First-principles data

[optPBE-vdW] Sc2Se3 (space group R-3m): average volume per atom = 25.1 A^3/atom
[BLYP] Bi2Se3 (space group P21/m), under biaxial strain of -4.5% in the (100) plane: average volume per atom = 35.3 A^3/atom [lab value: unstrained Bi2Se3 (R-3m): volume 28.38 Å³/atom (diffraction)]
[DFT-PBEsol] V3Mn (space group P4/mmm): average volume per atom = 12.1 A^3/atom
[PET-OMAD-S (machine-learned potential)] B2 MgLa (space group Pm-3m): average volume per atom = 30.0 A^3/atom [lab value: volume 31.29 Å³/atom (diffraction)]
[DFT-r2SCAN] ScZn2 (space group P6/mmm), under biaxial strain of -3% in the (0001) plane: average volume per atom = 16.5 A^3/atom
[PET-OMat-S+D3(BJ) (machine-learned potential)] Ba2LaRuO6 (space group R-3), under uniaxial strain of +2% in the [0001] direction (remark: not the ground state): average volume per atom = 15.8 A^3/atom [lab value: unstrained Ba2LaRuO6 (P-1): volume 15.59 Å³/atom (diffraction)]
[MACE-MPA-0 (machine-learned potential)] Pb4MgS5 (space group R-3m): average volume per atom = 25.3 A^3/atom
[rMS-RPBEl] AgIn2AlF6 (space group Fm-3m): average volume per atom = 16.4 A^3/atom
[DFT-r2SCAN] Sc3AlN4 (space group Pmmn): average volume per atom = 10.6 A^3/atom
[DFT-PBEsol] Na3AgBr3I (space group Cm): average volume per atom = 34.9 A^3/atom
[DFT-PBEsol] Be2SSe (space group I-42d), at 5 GPa: average volume per atom = 14.8 A^3/atom
[HISS] WCoPt (space group Imm2): average volume per atom = 13.3 A^3/atom
[DFT (LDA)] CuAlSeTe (space group Cc): average volume per atom = 23.2 A^3/atom
[DFT-r2SCAN] In3BN3P (space group P3m1): average volume per atom = 14.8 A^3/atom
[DFT-HSE06] ZrS (space group I41md): average volume per atom = 17.5 A^3/atom [lab value: ZrS (P4/nmm): volume 19.88 Å³/atom (diffraction)]
[DFT-HSE06] MgSn3Se4 (space group Cmmm): average volume per atom = 25.7 A^3/atom